Computed values

Crystal  Symmetry  System  Functional  Remark  Result  measured
hydroxylated α-cristobalite SiO2(101) (single silanols, 4.9 OH/nm²)  -  C atom (in C4H10AlO4; bonded to 2 H, O and Al) of the adsorbed product of the step O-AlMe(OiPr)* + O3 → O-Al(OiPr)(CH2-OOOH)* (earlier: AlMe2(OiPr) monomer binds at O-H and loses Me as CH4), surface coverage 0.61 nm⁻²  r²SCAN+rVV10  the product may have lower forms  d_min(C–H) 1.09 Å; longest C–H bond length 1.10 Å; carbon–oxygen bond length 1.48 Å; carbon–aluminum bond length 1.99 Å; height z (z = 0 at the top heavy atom of the adsorbate-free surface) 2.3 Å  -
interstitial H in amorphous InGaZnO4 of low density (4.75 g/cm³)  -  charge -1, with H bonded to In at 1.72 Å, and 2.83 Å from the nearest O  r2SCAN  a learned potential made the glass; this method's wavenumbers just missed their lab check  frequency of the highest harmonic H mode 1760 cm⁻¹; net atomic charge of H from Bader analysis -0.33 e  -
silicon (100) surface, initially bare with p(2×2) buckled dimers, with 6.8 × 10¹⁴ Br atoms/cm² adsorbed  -  reaction HBr(g) → Br(surface) + 1/2 H2(g), A = 1.18 nm² per surface cell  rev-vdW-DF2//r²SCAN+rVV10  r2SCAN+rVV10 missed its lab check on metals  average reaction energy from zero to this coverage -1.80 eV  -
AsH3 adsorbed on Ge(100)-(2×1), with one Cl on each dimer atom  -  coverage 0.78 per nm², intact  ωB97M-V//r²SCAN+rVV10  not checked against measurements  energy of adsorption, negative when adsorption is favorable -0.17 eV  -
clean Co(0001)  -  C atom (in C2H5S; bonded to 3 H and C) of reacted EtSH (split into C2H5S (on Co) and H (on Co)), surface coverage 1.19 nm⁻²  RPBE ΔSCF on r²SCAN+rVV10 geometries  its lab check passed, but had no case like this; other products may be lower; the hole is probably overscreened in this small cell  C 1s core-level binding energy relative to EF (calibrated against one experimental peak) 284.86 eV  -
the gas-phase dissociative ionization e⁻ + SiH3(CH2SiMe3) → SiH2(CH2SiMe3)⁺ (rearranged) + H + 2 e⁻  -  -  ωB97M-V//ωB97X-D3(BJ)  not checked against measurements  0 K thermochemical limit for the reaction 9.91 eV  -
Nb in place of Ti at the 180° domain wall on (110) in tetragonal PbTiO3  -  with a and b clamped to SrTiO3, charge +1, defect at (0.5, 0.5, 0.5) of the non-polar parent's cell, one defect per 91 Å² of wall  r²SCAN on r²SCAN+rVV10 geometries  not checked against measurements; uncorrected for its images' field, which can attract the wall  migration barrier for the domain-wall step through the defect, easier direction 0.311 eV; activation energy for the domain wall to step through the defect (harder direction) 0.313 eV; maximum cumulative energy rise as the domain wall passes the defect, easier direction 0.414 eV; overall DW propagation barrier across the defect site (harder direction) 0.414 eV  -
a-Si3N4 with 4.3 NH2/nm² and 4.3 NH/nm²  -  reaction Mo(CO)6 → Mo(CO)5* + CO at a full inhibitor layer of butylamine (bound by BuNH2 → C4H11N*; 1.7 per nm²), less one molecule per cell,, 1.16 nm² slab cell, gas phase at 10 Pa  transition-state theory on ωB97M-V//r²SCAN+rVV10  not checked against measurements; its edge-sharing tetrahedra may be unusually reactive; one patch of a glass that a learned potential made; the slab has a lower form; with estimated vibrations  log10(r_net / s⁻¹) per site at 150 °C, competing reactions neglected -7.1; log10(r_net / s⁻¹) per site at 250 °C, competing reactions neglected -5.8; log10(r_net / s⁻¹) per site at 350 °C, competing reactions neglected -4.9  -
vacuum-separated ZrO2 (110) slab containing 8 cation planes and constructed from the cubic structure (space group Fm-3m)  -  H2O adsorbed on both faces, 3 per 36 Å² on each  r²SCAN+rVV10  not checked against measurements; the film left that phase as it relaxed, and what it became depends on the search  mean cation–anion bond length in cation layer 1 (numbered from the surface, average of the two faces) 2.093 Å; mean cation–anion bond length in cation layer 2 (numbered from the surface, average of the two faces) 2.138 Å; mean cation–anion bond length in cation layer 3 (numbered from the surface, average of the two faces) 2.141 Å; mean cation–anion bond length in cation layer 4 (numbered from the surface, average of the two faces) 2.143 Å  -
Ru9Zn7Sb8  Fm-3m  -  r2SCAN  -  a 11.904 Å  a = 11.906 Å (293 K, diffraction)
clean W(110)  -  HfI4 adsorbed on a full inhibitor layer of 3-hexyne (bound by hexyne → C6H9* + ½ H2; 3.4 per nm²), slab cell with a surface area of 1.48 nm²  optB88-vdW//r²SCAN+rVV10  not checked against measurements  molecular adsorption energy, E(surface + molecule) − E(surface) − E(molecule) -0.73 eV  -
amorphous HfO2 with 6.7 OH per nm²  -  reaction SiH3Me → SiH2Me* + H* (SiH3Me = methylsilane), 1.19 nm² cell  ωB97M-V//r²SCAN+rVV10  r2SCAN+rVV10 missed its lab check on barriers; one patch of a glass that a learned potential made  energy barrier with respect to the adsorbed state 0.87 eV; saddle-point energy relative to the isolated reactants 0.21 eV  -
gas-phase reaction Ir(acac)(C4H6) → Ir(C4H6) + acac  -  C4H6: butadiene, acac: acetylacetonato  a collision-limit estimate on ωB97M-V//PBE0-D3(BJ)  not checked against measurements  log10 of the upper limit to the high-pressure-limit rate constant (s⁻¹) at 200 °C -33.8; log10 of the upper limit to the high-pressure-limit rate constant (s⁻¹) at 300 °C -24.1; log10 of the upper limit to the high-pressure-limit rate constant (s⁻¹) at 400 °C -17.4  -
rutile tin dioxide  P4_2/mnm  Pd incorporated on the Sn sublattice (Pd_Sn), charge 0, atom: Sn with 6 O at 2.05 to 2.07 Å, 3.2 Å from the defect  HSE06 ΔSCF on r²SCAN geometries  such values missed their lab check, which had only other elements  ΔEB(Sn 3d) relative to the perfect crystal -0.08 eV  -
Si-H scission by OH⁻ (aq., Si(GeH3)(SiH3)(OH)-H cluster for SiGe)  -  3 added explicit waters, c(etchant) = 1 mol/L, along the associative path  ωB97M-V/SMD//B3LYP-D4  this method missed its lab check  Gibbs free energy of activation ΔG‡ at 25 °C for the greatest climb from the reactants or any previously reached minimum 50.5 kJ/mol; base-10 logarithm of the per-bond Eyring rate in s⁻¹ at 25 °C and an etchant concentration of 1 mol L⁻¹ 3.9; decimal logarithm of the second-order Eyring rate coefficient per bond in dm³ mol⁻¹ s⁻¹ at 25 °C and infinite dilution 6.3  -
In-Ga-Zn oxide (amorphous, 1:4:1 metal atomic ratio)  -  H that isn't a hydroxyl's at an O vacancy holding one H (charge 0; with one electron trapped on metals)  HSE06 on r²SCAN geometries  not checked against measurements; a learned potential made the glass; such forms are almost never the stable ones; some sites may ionize in a larger cell; some sites aren't minima in HSE06  average isotropic ¹H HFCC for 8 sites 62 MHz; lowest of 8 site values of the isotropic ¹H hyperfine parameter 1 MHz; maximum ¹H Fermi contact term among 8 sites 282 MHz; ¹H isotropic hyperfine coupling (A_iso) scatter (1σ, N = 8 sites) 97 MHz  -
reaction of the HF2⁻ anion with In(OH)F(H2O)–OIn(OH)2(H2O) (model compound for In2O3) that cleaves the In–O linkage in water  -  3 additional explicit H₂O, etchant at 1 mol L⁻¹, path starting with binding of the new group at the metal center  ωB97M-V/SMD//B3LYP-D4  this method missed its lab check; in ωB97M-V/SMD it lies below a neighboring minimum, so is no barrier from that side; includes the metal's uptake of water; the metal may hold too few waters; forms with a further bridge, which can be much lower, were left out  free energy of the second transition state (In–O bond breaking) relative to the isolated reactants at 25 °C -46.3 kJ/mol  -
a regular C-C bond near the interface of SiO2 on the polar faces of 4H-SiC (model 4)  -  1.1 Å into the 4H-SiC from interface 1, the Si face, (0001), of 4H-SiC against SiO2, total charge 0, reaction: C-C + H2 → C-H + H-C  r2SCAN  one path at one site in one model; not checked against measurements  forward energy barrier 3.54 eV; backward barrier 3.37 eV; energy change of the reaction (products minus reactants) 0.17 eV  -
amorphous In-Ga-O with In:Ga = 3:1  -  O atom (bonded to 4 In and 1 Ga at 2.15 to 2.51 Å), quenched sample no. 4, free of defects  HSE06 on r²SCAN geometries  such values missed their lab check; a learned potential made the glass  oxygen-17 quadrupolar coupling C_Q 2.20 MHz  -
wurtzite gallium nitride  P6_3mc  antisite Ga on the N sublattice (Ga_N), N↑ − N↓ equivalent to 2 μB at q = 0 and 1 μB at q = -1  HSE06  -  (0/-) thermodynamic transition level above the valence band edge 2.64 eV; (0/-) thermodynamic transition level below the conduction band edge 0.57 eV  -
amorphous Ga-Zn oxide (Ga:Zn = 2:1)  -  O atom (bonded to 2 Ga and 2 Zn; to 2 Ga and 1 Zn without the defect; 2.82 Å from the defect) at an O vacancy (charge +2; the missing O was bonded to 2 Ga and 2 Zn; nearest metals Ga at 1.8 Å, Zn at 2.3 Å, Zn at 2.6 Å, Ga at 2.6 Å and Zn at 3.0 Å)  r2SCAN  such values missed their lab check; a learned potential made the glass; includes a lasting rearrangement of the glass  oxygen-17 quadrupolar coupling C_Q -2.91 MHz; EFG asymmetry parameter η 0.67  -
amorphous In-Ga-Zn oxide (In:Ga:Zn = 2:1:3)  -  Zn atom (bonded to 5 O; 3.66 Å from the defect) at an O vacancy holding one H (charge -1; as H on metal; the missing O was bonded to 2 In and 2 Zn; nearest metals Zn at 1.9 Å, In at 1.9 Å, Zn at 2.3 Å, In at 2.6 Å and Zn at 3.7 Å)  r2SCAN  such values missed their lab check; a learned potential made the glass; it may ionize in a larger cell; metals trap two of the electrons, and in HSE06 such forms are almost never as stable as charge +1  ⁶⁷Zn quadrupolar coupling constant C_Q 14.9 MHz; EFG asymmetry parameter η 0.56  -
amorphous In-Ga-O with In:Ga = 1:1  -  O atom (bonded to 1 In and 2 Ga; 1.90 Å from the defect) at an O vacancy holding two H (charge +2; as one H on metal and a hydroxyl; the missing O was bonded to 2 In and 1 Ga; nearest metals Ga at 1.9 Å, In at 2.3 Å, In at 2.3 Å, Ga at 3.6 Å and In at 3.7 Å)  r2SCAN  such values missed their lab check; a learned potential made the glass  oxygen-17 quadrupolar coupling C_Q 4.79 MHz; EFG asymmetry parameter η 0.35  -
gaseous TiMeF2⁺  -  singlet, cation of: difluoro(methyl)titanium  ωB97X-D3(BJ)  -  net Hirshfeld charge on the Ti atom 1.12 e; total Hirshfeld charge of the methyl group 0.15 e; partial charge per F atom (Hirshfeld) -0.13 e  -
HfZrO4 (HZO)  Pc  H–vacancy complex (H_i–V_O), ordered alloy, ground-state structure in each charge state  HSE06  not checked against measurements  lowest principal value of the elastic dipole tensor for q = -3, EF = E_VBM (positive = expansive) -5.8 eV; median eigenvalue of Pij for q = -3 and EF = Ev (positive = lattice expansion) 8.9 eV; P_max(q = -3, EF = E_VBM), largest eigenvalue of the elastic dipole tensor (positive = expansion) 14.5 eV  -
chlorine substituted for silicon at the (011) twin boundary in C54-structured TiSi2  -  boundary solute density of one atom per 1.13 nm², a, b and c assigned from shortest to longest axis  RPBE  not checked against measurements; the fracture surfaces are metastable  Rice-Wang embrittlement energy per solute atom, signed negative for embrittlers and positive for cohesion enhancers, solute at its lowest-energy site on either fracture surface -3.97 eV  -
CF3COOH/RuAl(110) adsorption system with a bare substrate  -  intact molecule, surface coverage 1.00 nm^-2  r²SCAN+rVV10  this method missed its lab check  energy of adsorption, negative when adsorption is favorable -1.41 eV  -
SiO2/Si(001) (model 3)  -  Si dangling bond (backed by three Si, a model of the Pb1 centre) with added H near the interface, 1.1 angstroms inside the silicon from interface 1  r2SCAN  one site in one model; this method missed its lab check  r(Si-H) at charge 0 1.475 Å; harmonic Si-H stretch frequency at charge 0 2282 cm⁻¹; anharmonic Si-H stretch vibration wavenumber, q = 0 2220 cm⁻¹; harmonic Si-D stretch wavenumber at charge state 0 1642 cm⁻¹; anharmonic Si–D stretching-mode wavenumber (q = 0) 1610 cm⁻¹  -
rhombohedral yttrium oxyfluoride  R-3m  As incorporated on the F sublattice (As_F)  HSE06  -  shortest As–O bond length, q = +4 1.77 Å; As off-site displacement, q = +4 0.38 Å; shortest As–O bond length, q = +2 1.85 Å; As off-site displacement, q = +2 0.38 Å; shortest As–O bond length, q = +1 1.90 Å; As off-site displacement, q = +1 1.86 Å  -
Te-substituted Pca2₁ ZrO2, 3.12% of cation sites  -  σ = 0, Zr31TeO64 SQS (one configuration), monodomain, direction 1 = longest axis, direction 3 = +P defined from the fluorite structure  r²SCAN+rVV10  -  e33 (clamped-ion) 0.66 C/m²; e33 (internal-strain contribution) -2.08 C/m²; elastic constant C33 without internal-strain relaxation 417 GPa  -
In-Ga-Zn oxide (amorphous, 2:2:1 metal atomic ratio)  -  In atom (neighbours O at 2.07, 2.08, 2.11, 2.22, 2.34 and 2.62 Å; nearest metal In at 3.24 Å), quenched sample no. 4, free of defects  LAK ΔSCF on r²SCAN geometries  not checked against measurements; a learned potential made the glass  In 3d XPS binding energy shift vs. the mean over In atoms in the defect-free film 0.15 eV  -
amorphous In-Zn-O with In:Zn = 5:1  -  In atom (bonded to 5 O; 3.47 Å from the defect) at an O vacancy holding one H (charge +1; as H on metal; the missing O was bonded to 3 In; nearest metals In at 2.1 Å, In at 2.3 Å, In at 2.5 Å, In at 3.1 Å and In at 3.2 Å)  LAK on r²SCAN geometries  such values missed their lab check, which had only other elements; a learned potential made the glass  QCC C_Q for In-115 124 MHz  -